First-principles data

Formula & Space group & Case & Theory & Remark & Result & observed \\
\hline
AlSb (aluminum antimonide) & - & at the lattice parameters of GaSb & r2SCAN meta-GGA & - & mean distance to the closest neighbouring atom 2.656 Å; mean distance between the aluminum site and the 4 closest atoms 2.656 Å & - \\
Sc2GeSiO7 & Cm & +2.4% biaxial strain in the (010) plane, other dimensions held & GGA-PBEsol & - & mh* (harmonic average over directions) 2.463 m₀ & - \\
YSc6N7 (yttrium scandium nitride) & C2/m & -1% (010) biaxial strain & GGA-PBEsol & - & maximum distance from Y to its first-shell neighbors 2.327 Å; out-of-plane strain normal to (010) 0.495 % & - \\
Al2TaNbO8 & Pnc2 & +0.75% biaxial strain in the (100) plane & GGA-PBEsol & - & average electron effective mass 1.01 m₀ & - \\
guanajuatite (Bi2Se3) & - & - & PBE+D3(BJ) & - & cell volume per atom 27.5 Å³ per atom & volume 28.11 Å³/atom (diffraction) \\
CoNi4Si10 (cobalt nickel silicide) & R-3m & - & r2SCAN meta-GGA & - & DOS near EF (about ±0.4 eV) 0.213 states/eV per atom & - \\
Li2PbNAs & P4/mmm & -0.5% biaxial strain in the (001) plane & DFT-LDA & - & cell volume per atom 15.2 Å³ per atom & - \\
Li3LaPAs & P3m1 & - & GGA-PBE & - & θD from elastic constants 401.7 K & - \\
CuAu-type InGaP2 & - & - & DFT-LDA & - & cell volume per atom 22.2 Å³ per atom & - \\
Cd4SSeTe2 & Pm & +1.5% (001) biaxial strain & Stillinger-Weber (force field) & - & E_strain 3.862 meV atom⁻¹; average in-plane stress (tensile positive) 1.351 GPa & - \\
O3-NaRhO2 & - & -3% (0001) biaxial strain & GGA-PBEsol & - & ε(0) 9.8 & - \\
C & - & ultrathin sheet, uniaxial ε = -3% along the shortest lattice translation & GFN1-xTB (tight binding) & - & computed energy band gap 0.00 eV & - \\
Mg-Zn compound MgZn2 & C2/c & - & GGA-PBE & - & cell volume per atom 17.0 Å³ per atom & MgZn2 (P63/mmc): volume 16.23 Å³/atom (diffraction) \\
CaMn2P2 (calcium manganese phosphide) & P-3m1 & AFM, alternating (11-20) planes & GGA-PBE & doubtful: it includes the strain energy of another functional's geometry & energy referenced to the solution from a ferromagnetic initial guess 52.56 meV per Mn atom & - \\
CdH2O2 & - & sheet & r2SCAN meta-GGA & - & CBM depth below vacuum 1.78 eV & - \\
Zn5HgSe6 (zinc mercury selenide) & P3m1 & - & Stillinger-Weber (force field) & - & lowest optical-branch frequency at the BZ center (negative for an imaginary mode) 29.63 cm⁻¹ & - \\
InGaNAs & P3m1 & - & PBE+D3(BJ) & - & E_f -0.01 eV/atom & - \\
Na4SiCS6 & C2 & - & GGA-PBEsol & - & E_f -0.70 eV/atom & - \\
WMoO6 (tungsten molybdenum oxide) & P21 & - & r2SCAN meta-GGA & doubtful & mh* (harmonic average over directions) 1.659 m₀ & - \\
Ba3ZrOsO7 (barium zirconium osmium oxide) & I4mm & at the lattice parameters of Sr3ZrOsO7 & GGA-PBEsol & - & net magnetization 0.01 μB/atom & - \\
VTaSe4 & P-6m2 & +1.6% biaxial strain in the (0001) plane & PBE+rVV10L & - & net magnetization 0.15 μB/atom & - \\
SnZr2Te6 & P-3m1 & on the lattice of SnPt2Te6 & rev-vdW-DF2 & - & mean distance to the closest neighbouring atom 2.863 Å; mean distance between the zirconium site and the 6 closest atoms 2.861 Å & - \\
VS2 (vanadium sulfide) & P63/mmc & - & PBE+D3(BJ) & - & DOS near EF (about ±0.2 eV) 0.640 states/eV per atom; spin polarization P close to the Fermi level -36.97 %; maximum site-projected spin moment 0.623 μ_B; directionally averaged bare plasma frequency 2.443 eV; free-carrier plasma energy in the ab plane 2.493 eV; intraband plasma frequency ωp (E ∥ c) 2.339 eV & - \\
MgCd2HgSe4 (magnesium cadmium mercury selenide) & Pmm2 & - & HSE06@PBE & - & computed Eg^dir 1.236 eV & - \\
Ag-Cu-Sn compound Ag3Cu3Sn2 & Pmm2 & - & PW91 & - & DOS near EF (about ±0.2 eV) 0.272 states/eV per atom & - \\
TiSi3O8 & P3 & - & TPSS & doubtful: it includes the strain energy of another functional's geometry & E_f -2.90 eV/atom & - \\
La4O3S3 & P2/m & at p = 6 GPa & PBEsol+D3(BJ) & doubtful & mh* (harmonic average over directions) 0.601 m₀ & - \\
HfW2TiO8 (hafnium tungsten titanium oxide) & P2/m & +1.2% (001) biaxial strain & GGA-PBEsol & - & cell volume per atom 11.4 Å³ per atom & - \\
Au & - & - & PET-OMat-S (machine-learned potential) & - & Voigt–Reuss–Hill shear modulus 2.76 GPa; VRH Young's modulus 8.23 GPa; stiffness matrix element C11 132.8 GPa; stiffness matrix element C12 130.8 GPa; stiffness matrix element C44 5.35 GPa; Poisson's ratio (Voigt–Reuss–Hill average) 0.490 & shear modulus 29 GPa, Young's modulus 82.7 GPa (fcc), C11 186 GPa (fcc, single crystal, 298 K), C12 157 GPa (single crystal, 298 K, adiabatic), C44 42 GPa (cubic, single crystal, 296.5 K), Poisson's ratio 0.42 (fcc) \\
RbVCrO6 (rubidium vanadium chromium oxide) & Imma & - & DFT-LDA & - & average electron effective mass 0.50 m₀ & - \\
rock-salt CsH & Fm-3m & - & GW (G₀W₀@PBE) & - & computed energy band gap 4.22 eV & band gap 4.4 eV (at zero pressure) \\
W4SSe7 & P3m1 & +1% biaxial strain in the (0001) plane & PET-OMAD-S+D3(BJ) (machine-learned potential) & - & E_strain 3.036 meV atom⁻¹; average in-plane stress (tensile positive) 2.582 GPa & - \\